1. Mg2Pb3S3Se2 [Imm2]: MACE-MPA-0 (machine-learned potential) cell volume per atom 24.9 Å3/atom
2. NiAl (nickel monoaluminide) [R-3m]: DFT (LDA) density of electronic states g(E) within roughly 0.2 eV on either side of the Fermi level 0.395 states/eV per atom, ⟨v_F⟩ 6.380 10⁵ m/s
3. L12 PdCu3, -1% [001] uniaxial strain: DFT-r2SCAN cell volume per atom 12.4 Å3/atom; vs experimental value: unstrained PdCu3 (Pm-3m): volume = 12.56 Å³/atom (diffraction)
4. AlB2Sb3 [P63mc]: MS-B86bl cell volume per atom 21.9 Å3/atom
5. SnGeC4 [P-3m1]: LAK density of electronic states g(E) within roughly 0.4 eV on either side of the Fermi level 0.131 states/eV per atom
6. Rb2TlAs [Amm2]: SevenNet-0 (machine-learned potential) (remark: without LO-TO splitting) highest Γ-point phonon frequency 129 cm^-1
7. BaTaCoO6 [P312]: MACE-MPA-0 (machine-learned potential) minimum optical phonon frequency ω_min at the Γ point (imaginary modes negative) 35.46 cm^-1
8. Hg3Zn2S5 [Cm]: DFT-r2SCAN hole effective mass (harmonic mean over directions) 0.226 m_0
9. LiCd2GaSe3S [Cm], ordering with Cm symmetry, 50% of pairs unlike: PET-OMat-S+D3(BJ) (machine-learned potential) heat of formation -0.75 eV/atom
10. BeHgZn3Se5 [C222], ordering with C2 symmetry, 40% of pairs unlike: PET-OMat-S (machine-learned potential) (remark: doubtful: a label or description may not fit the structure that was computed) total energy with respect to the Imm2 configuration with 40% unlike-atom pairs 2.168 meV atom⁻¹
11. Mg3Zn3Se4Te2 [P3m1], lattice parameters set to Mg3Cd3Se4Te2 values: DFT-PBEsol hole effective mass (harmonic mean over directions) 0.409 m_0, G_VRH 18.02 GPa, polycrystalline Young's modulus (Hill) 45.03 GPa, elastic constant C11 56.14 GPa, elastic constant C12 17.72 GPa
12. In2AlAsN4 [Pm]: DFT-r2SCAN ⟨d_NN⟩ (As site, 2-fold coordination) 1.969 angstrom